MACE-MPA-0 (machine-learned potential) predicts that spinel CdAl2O4 in Fd-3m has a V/N of 11 Å³/atom.
PET-OMat-S (machine-learned potential) predicts that cubic FeBa₂SbO₆ in Fm-3m (remark: not the ground state) has a minimum optical phonon frequency ω_min at the Γ point (imaginary modes negative) of 121.2 cm^-1.
PET-OMat-S (machine-learned potential) gives rhombohedral Ti₂Ge₅C₇ in R3m (biaxially strained by +1.2% in the (0001) plane) a V/N of 13 Å³/atom.
GGA-PBEsol predicts that monoclinic GaFe₅ in C2/m has a V/N of 11 Å³/atom.
HSE06 gives MgMnPt4Au2N2 in I4/mmm (on the lattice of MgMnNi4Au2N2) a theoretical band gap of 0.0 eV.
LDA (VWN) predicts that Sn4Te4SeS in P2/m (remark: doubtful) has a density of states N(E) averaged over approximately EF ± 0.2 eV of 0.527 states/eV per atom.
r²SCAN predicts that orthorhombic In₄AsSb₃ in Pmm2 (biaxially strained by +1% in the (001) plane) has a V/N of 34 Å³/atom.
r²SCAN gives monoclinic LaBaNO in Cm (remark: doubtful) a mean clamped-ion dielectric constant of 5.874 and a zero-frequency electronic refractive index (directional average) of 2.424.
TASK predicts that Ag2HgSiS2Se2 in Fmm2 (remark: doubtful) has a directionally averaged hole effective mass (harmonic mean) of 0.748 m0.
HSE06 gives tetragonal AlMnW in I4mm a theoretical band gap of 0.0 eV.
WC gives rhombohedral BaLi₄Sb₂ in R-3m a theoretical band gap of 0.5 eV.
SCAN gives rhombohedral Cd₄SSe₃ in R3m (remark: doubtful: it includes the strain energy of another functional's geometry) a formation enthalpy of -0.7 eV/atom.
PET-OMat-S (machine-learned potential) predicts that TiMo7 in P4/mmm (-2% biaxial strain in the (001) plane) (remark: without LO-TO splitting) has a highest optical phonon frequency at Γ of 297 cm^-1.
SevenNet-l3i5+D3(BJ) (machine-learned potential) predicts that Sc2SnSi3O11 in P1 has a V/N of 15 Å³/atom.
GGA-PBEsol gives Mg3BN3 in P4/mmm a V/N of 11 Å³/atom. When Mg3BN3 (P63/mmc) is measured, the volume is 12.46 Å³/atom (diffraction).
LDA predicts that Ba2SrS3 in P-3m1 has a static dielectric constant ε0 of 13.